Simulation summary

PBE+D3(BJ) gives Al₂B₄N₃P₃ (Cm) (-1% biaxial strain in the (001) plane) a lattice constant a of 13.89 Å, a lattice constant b of 2.844 Å, a lattice constant c of 8.751 Å, a density of 2.569 g/cm³, a mean distance to the nearest neighbour of 1.637 Å and a shortest distance from P to its first shell of neighbours of 1.761 Å.
SevenNet-l3i5+D3(BJ) (machine-learned potential) predicts that triclinic magnesium pyroborate has a formation energy of -2.69 eV/atom.
PET-OMAD-S (machine-learned potential) gives Ta₃Hf₂V₃C₈ (Pm) (+3% biaxial strain in the (100) plane) a volume of 11.0 Å³/atom.
GGA-PBE predicts that titanium orthosilicate (P2) (+3.6% biaxial strain in the (001) plane) has an energy relative to the unstrained cell of 11.70 meV/atom and a mean in-plane stress, positive in tension of 3.798 GPa.
GGA-PBE gives AlYSc₂O₆ (R3) a calculated band gap of 4.45 eV.
GGA-PBEsol predicts that hcp Li (P63/mmc) has a density of states within about 0.4 eV of the Fermi level of 0.469 states/eV per atom, a shear modulus (Hill average) of 4.49 GPa, a Young's modulus (Hill average) of 12.14 GPa, an energy relative to the bcc structure of -5.30 meV/atom and a longitudinal speed of sound in a polycrystal of 5.866 km/s. Measurements on Li (bcc, Im-3m) find a longitudinal speed of sound of 6030 m/s, or 6.03 km/s (293 K). Measurements on Li (phase not stated) find a Young's modulus of 11.5 GPa (83 K, low reliability). Measurements on Li (β (bcc, A2), Im-3m) find a shear modulus of 4.2 GPa.
LAK predicts that ZrO2 (P42/nmc) (-2.4% biaxial strain in the (001) plane, other dimensions held) has an energy relative to the unstrained cell of 26.75 meV/atom and a mean in-plane stress, positive in tension of -15.46 GPa.
GLLB-SC gives a sheet of WS2 a hole mass (harmonic mean over directions) of 0.405 m_e.
MACE-MPA-0 (machine-learned potential) predicts that InPtLa (P-62m) has an elastic constant C44 of 44.87 GPa, a Poisson's ratio (Hill average) of 0.317, a longitudinal speed of sound in a polycrystal of 3.541 km/s, a transverse speed of sound in a polycrystal of 1.835 km/s and an elastic Debye temperature of 211.0 K.
r²SCAN gives AlCuTi₂ (Cmmm) (+2.4% uniaxial strain along [100]) a longest distance from Ti to its first shell of neighbours of 2.868 Å and a mean transverse strain of -0.854 %.
revPBE predicts that gamma''-iron mononitride (remark: doubtful) has a density of states within about 0.4 eV of the Fermi level of 0.690 states/eV per atom.
PET-MAD-S 1.6+D3(BJ) (machine-learned potential) predicts that I-gold(I) bromide (I4₁/amd) (+1.2% shear strain between [001] and [100]) has an energy relative to the unstrained cell of 0.032 meV/atom and a shear stress of 0.018 GPa.
GGA-PBE predicts that WSnO₅ (I4mm) (at 3 GPa) has a volume of 18.6 Å³/atom.
r²SCAN+D4 predicts that beta-AgLi (Pm-3m) (+1% uniaxial strain along [110]) has a volume of 15.4 Å³/atom. Experimentally, unstrained AgLi (Pm-3m) has a volume of 15.90 Å³/atom (diffraction).
GGA-PBEsol predicts that rocksalt lead telluride (+2.4% biaxial strain in the (111) plane) has a volume of 33.9 Å³/atom. In experiments on unstrained PbTe (Fm-3m), the volume is 33.36 Å³/atom (120 K, diffraction).
GGA-PBE gives Sn₂PbBaO₆ (P4/mmm) (remark: doubtful) a hole mass (harmonic mean over directions) of 1.488 m_e.
GGA-PBEsol gives Mn2IrCoGe2 (P-6m2) a formation energy of -0.17 eV/atom.
GGA-PBEsol gives Ag2InSn (P4/mmm) (+1% biaxial strain in the (001) plane) a strain normal to the (001) plane of -0.891 %.
GGA-PBEsol gives GeTiO₄ (P-42₁m) (on the lattice of GeSiO4) a mean distance to the nearest neighbour of 1.820 Å and a mean distance from the Ti site to its 6 nearest neighbours of 1.869 Å.
Stillinger-Weber (force field) predicts that wurtzite mercury sulfide (P6₃mc) (started as wurtzite) has a bulk modulus of 69 GPa. When HgS (phase not stated) is measured, the bulk modulus is 68.6 GPa.
AM05 predicts that orthorhombic sodium hydroxide has a volume of 10.9 Å³/atom. In experiments on NaOH (P21/m), the volume is 10.98 Å³/atom (diffraction).
HSEsol predicts that monoclinic aluminum niobate has a calculated band gap of 5.04 eV.
HSE06@PBE gives zinc-blende AlAs (F-43m) (+1% biaxial strain in the (001) plane, other dimensions held) a calculated smallest direct gap of 2.333 eV. When unstrained AlAs (F-43m) is measured, the smallest direct gap is 2.9 eV (300 K).
GFN1-xTB (tight binding) predicts that beta-Si3N4 (P63/m) (at 6 GPa) has a hole mass (harmonic mean over directions) of 1.635 m_e.
PET-OMat-S (machine-learned potential) gives MoSi (P2₁3) a formation energy of -0.36 eV/atom.
GGA-PBEsol predicts that AlNiF₅ (Immm) has a net magnetic moment of 0.29 μB/atom.
rVV10 gives a 2D slab of CaH₄HgO₄ an ionization energy of 4.53 eV.
PET-OMat-S (machine-learned potential) predicts that LiNiLa₂Sb₄ (P-4m2) (remark: without LO-TO splitting) has a highest zone-center phonon frequency of 411 cm-1.
PET-MAD-S 1.6 (machine-learned potential) gives TaWGe₂Si₂ (P4mm) (remark: without LO-TO splitting) a highest zone-center phonon frequency of 336 cm-1.
MS2 gives a 2D slab of platinum ditelluride an ionization energy of 4.79 eV.
PET-MAD-S 1.6 (machine-learned potential) predicts that GaInPAs (P3m1) (-3% uniaxial strain along [0001], other dimensions held) has an energy relative to the unstrained cell of 10.36 meV/atom and a uniaxial stress, positive in tension of -4.619 GPa.
HSE gives BaErPI₂ (P-6m2) (at 6 GPa) a net magnetic moment of 0.60 μB/atom.